Calculated properties

## WC-type NbN(11-20) surface, 8.8 Å film
DFT (PBE) results
density of states within about 0.2 eV of the Fermi level: 0.553 states/eV per atom

## YSc2InN4(100) surface (I4/mmm), 4.6 Å film
DFT (PBEsol) results
ionization energy: 3.5 eV

## Si-XII, carbon on a lattice site (site 2 of 2), 1 in 32
DFT (PBEsol) results
theoretical gap between filled and empty levels: 0.000 eV

## PdNi(001) surface (C2/m), 8.6 Å film
DFT-LDA results
work function: 5.2 eV

## HfTiGeSi3 (C2)
DFT (r2SCAN) results
volume: 15 Å³ per atom

## HfTe2 (P-3m1), two-dimensional (2D) nanosheet, 3 layers
PBE+D3(BJ) results
cleavage energy: 0.5 J/m²

## Na3LiBr2Cl2 (Cmm2)
DFT (PBEsol) results
remark: doubtful: it includes the strain energy of another functional's geometry
energy of mixing from Na3LiBr4 and Na3LiCl4 in the P-43m structure: 2.673 meV/atom

## TiSi (Cmmm)
DFT (r2SCAN) results
lattice constant a: 3.636 Å
lattice constant b: 4.179 Å
lattice constant c: 3.799 Å
density: 4.370 g/cm³
mean distance to the nearest neighbour: 2.629 Å
shortest distance between two atoms: 2.629 Å
observed: TiSi (FeB type, Pnma): density = 4.34 g/cm³

## BiVC2 (P6_3mc), two-dimensional (2D) nanosheet, 3 layers
PBE+D3(BJ) results
remark: doubtful
work function: 5.6 eV

## CoNiAl2(110) surface (P4/mmm), 7.9 Å film
PET-OMat-S (machine-learned potential) results
surface energy: 1.8 J/m²

## InScO3 (R3c)
DFT (PBEsol) results
elastic constant C13: 118.7 GPa
elastic constant C33: 230.0 GPa
elastic constant C44: 71.23 GPa

## fcc Ti(110) surface, 14.3 Å film
DFT (r2SCAN) results
density of states within about 0.2 eV of the Fermi level: 1.362 states/eV per atom

## TaNbAl6(010) surface (C2/m), 9.6 Å film
MACE-MPA-0 (machine-learned potential) results
surface energy: 2.0 J/m²

## Hf2S3Se (Cm), two-dimensional (2D) nanosheet, 1 layer
PBEsol+D3(BJ) results
theoretical smallest direct gap: 0.709 eV

## AuAlTe2 (R3m)
DFT (PBEsol) results
lattice constant a: 4.464 Å
lattice constant c: 20.98 Å

## Fe2CoNiB2(110) surface (Fmm2), 7.2 Å film
DFT (PBEsol) results
work function: 4.3 eV

## Hf2ZrCN2 (P-3m1), neutral nitrogen vacancy, 24-atom cell, from the pure elements
SevenNet-0 (machine-learned potential) results
formation energy: 3.3 eV

## Ge2Sb2Se5 (P-3m1)
DFT (r2SCAN) results
electron effective mass: 0.16 electron masses

## Co2NiSi6(10-10) surface (P-3m1), 6.5 Å film
DFT-LDA results
density of states within about 0.2 eV of the Fermi level: 0.501 states/eV per atom

## Pd2LiBi (P4/mmm)
DFT (PBEsol) results
density of states within about 0.2 eV of the Fermi level: 0.418 states/eV per atom
mean Fermi velocity: 4.918 10⁵ m/s
elastic constant C11: 88.31 GPa
elastic constant C12: 98.20 GPa
elastic constant C13: 95.83 GPa
elastic constant C33: 125.2 GPa

## LaNO4 (I41/amd), (110) surface, 10.0 Å film
DFT (PBE) results
surface energy: 0.5 J/m²

## Ta2WMo2(010) surface (Fmmm), 6.9 Å film
DFT (PBEsol) results
density of states within about 0.2 eV of the Fermi level: 0.969 states/eV per atom

## stishovite (SiO2) (P42/mnm), (001) surface, 4.0 Å film
hybrid DFT (HSE06) results
theoretical smallest direct gap: 4.154 eV
observed: bulk SiO2 (P42/mnm): optical gap = 8.75 eV (single crystal, 290 K, optical absorption threshold)

## Fe3Ni (Fm-3m), Mn substituting for Ni, 1 in 8
MACE-MPA-0 (machine-learned potential) results
substitution energy: 0.0 eV

## Ga2Al4As2PSb3 (Pm), tin substitutional on gallium (next to 1 As, 1 P and 2 Sb), 1 in 4
r2SCAN+rVV10 results
theoretical widest gap near the Fermi level: 0.504 eV
theoretical gap between filled and empty levels: 0.000 eV

## Sr2RuSnO6 (I4/m)
SevenNet-0 (machine-learned potential) results
remark: not the ground state
formation energy: -2.0 eV per atom

## Zn2Te3O8(001) surface (C2/c), 11.5 Å film
SCAN results
electron affinity: 2.5 eV

## ZrTiSe4 (P2/m), sheet, 1 layer
PBE+D3(BJ) results
work function: 5.3 eV

## GaAlSbAs (I2_12_12_1)
PBEsol+D3(BJ) results
remark: doubtful: it includes the strain energy of another functional's geometry
energy of mixing from GaAlAs2 and GaAlSb2 in the P-4m2 structure: 12.70 meV/atom

## GeSiO4 (Cmmm)
DFT (PBE) results
theoretical band gap: 2.9 eV

## LiCaN(010) surface (Pnma), 3.6 Å film
HSE06@PBE results
theoretical band gap: 1.1 eV

## ZrTiSi2 (Pm)
MACE-MPA-0 (machine-learned potential) results
formation energy: -0.8 eV per atom